Mg2La2Cu2Si3Ge (C2) by DFT-PBEsol => density of states within about 0.2 eV of the Fermi level 0.414 states/eV per atom, shear modulus (Hill average) 50.07 GPa, Young's modulus (Hill average) 125.8 GPa, Poisson's ratio (Hill average) 0.256, longitudinal speed of sound in a polycrystal 5.320 km/s, transverse speed of sound in a polycrystal 3.046 km/s
Ba2 O6 Pd1 Ti1 (Fm-3m) by DFT-r2SCAN => bulk modulus 170 GPa
cubic SrF2 (Fm-3m), started as fluorite by DFT-r2SCAN => volume 16.2 Å³/atom; vs experiment: volume 15.54 Å³/atom (diffraction)
AlBN2 (Pm) by DD-PBE0 => calculated smallest direct gap 4.950 eV